Computed values

| formula | space group | system | method | remark | result | measured |
|---|---|---|---|---|---|---|
| NbAl | Cmmm | - | HSE06 hybrid DFT | doubtful: it includes the strain energy of another functional's geometry | formation energy per atom -0.38 eV per atom | - |
| ordered BaS0.25Se0.75 | R-3m | - | r2SCAN50+SOC | - | calculated lowest direct band-gap energy E_dir 5.252 eV | - |
| In5GaN6 | C222 | - | r2SCAN meta-GGA | - | D_calc 6.796 g/cm3; mean nearest-neighbour (NN) spacing 2.081 angstrom; cell parameter a 4.915 angstrom; b lattice parameter 14.72 angstrom; unit-cell edge length c 4.915 angstrom; N-site bond length averaged over the 4 nearest neighbours 2.129 angstrom | - |
| AlB2P2As | I-4m2 | - | r2SCAN+D4 | - | formation energy per atom -0.26 eV per atom | - |
| Ta2FeCoNi4 | Cmmm | - | r2SCAN meta-GGA | doubtful: the reference from which the result counts may be unsound | ΔH_mix relative to TaCoNi2 (I4/mmm) and TaFeNi2 (I4/mmm) -5.523 meV per atom | - |
| Cd2OS | P3m1 | - | optPBE-vdW | without LO-TO splitting | top zone-centre optical mode 392 cm⁻¹ | - |
| K2SrMgP2 | P-4m2 | - | DFT (PBEsol) | - | static εr 17.6 | - |
| ordered AlAs0.5Sb0.5 | P3m1 | - | PET-OMAD-S (machine-learned potential) | - | GH 29.39 GPa; VRH Young's modulus 75.25 GPa; elastic stiffness coefficient c11 97.01 GPa; elastic stiffness coefficient c12 40.05 GPa; elastic stiffness coefficient c13 31.17 GPa; elastic stiffness coefficient c33 115.1 GPa | - |
| ZnSF | C2 | - | DFT (PBEsol) | - | static εr 5.5 | - |
| Sc3Pd2Zn3 | P-62m | - | r2SCAN meta-GGA | - | atomic volume 18.0 A^3/atom | - |
| ordered ScSb0.2As0.8 | Immm | - | r2SCAN meta-GGA | - | cell parameter a 3.913 angstrom; b lattice parameter 5.577 angstrom; unit-cell edge length c 19.70 angstrom; D_calc 4.993 g/cm3; mean nearest-neighbour (NN) spacing 2.739 angstrom | - |
| ordered Zn0.75Cd0.25 | Pm-3m | - | r2SCAN meta-GGA | - | atomic volume 16.3 A^3/atom | - |
| ordered MgSn0.5Si0.5P2 | I-4 | - | DFT-LDA | - | calculated band gap 1.56 eV | - |
| BaSrHgSb2 | Cmc21 | - | r2SCAN+D3(BJ) | doubtful: it includes the strain energy of another functional's geometry | formation energy per atom -1.02 eV per atom | - |
| InSnCu4 | F-43m | lattice fixed to that of InNbCu4 | DFT (PBEsol) | - | DOS within ~0.2 eV of EF 0.232 states/eV per atom | - |
| InGeSb | P213 | on the lattice of AuGeSb | DFT-LDA | - | DOS within ~0.4 eV of EF 0.539 states/eV per atom | - |
| CuAlBr4 | I-4 | - | PET-OMAD-S+D3(BJ) (machine-learned potential) | - | wavenumber of the lowest-lying optical phonon at the Brillouin zone centre (negative if imaginary) 49.47 cm⁻¹; orientation-averaged phonon thermal conductivity at room temperature 0.712 W/(m K); κL (⊥ c, 300 K) 0.630 W/(m K); c-axis lattice thermal conductivity at room temperature 0.876 W/(m K); lattice thermal conductivity (κxx + κyy + κzz)/3 at room temperature with one isotope per element 0.713 W/(m K) | - |
| Nb3S2 | I4/mmm | - | vdW-DF2 | - | DOS within ~0.4 eV of EF 0.599 states/eV per atom | - |
| Kr | P63/mmc | at 2 GPa | ωB97X | - | calculated lowest direct band-gap energy E_dir 13.19 eV | Kr (Fm-3m) at ambient pressure: band gap = 11.6 eV (exciton series limit in absorption and reflection) |
| NiCu3Al2 | Cmmm | - | EAM (force field) | doubtful: it relaxed to a cell whose proportions differ from the given one's by over 8%; without LO-TO splitting | top zone-centre optical mode 284 cm⁻¹ | - |
| MgZrN2 | I41/amd | - | revM11 | - | calculated band gap 6.64 eV | - |
| SbScO3 | R3m | - | r2SCAN meta-GGA | - | atomic volume 14.9 A^3/atom | - |
| ordered SbSe0.5S1.5 | Cm | - | HSE06+D3(BJ) | - | orientationally averaged effective hole mass (harmonic average) 0.400 m0; highest Γ-point phonon frequency of the simulation cell 396.5 cm⁻¹; ΔH_mix relative to SbSe2 (C2/m) and SbS2 (C2/m) -5.173 meV per atom | - |
| ordered Y2Si0.5Ge1.5O7 | Pm | - | DFT (PBEsol) | - | formation energy per atom -2.81 eV per atom | - |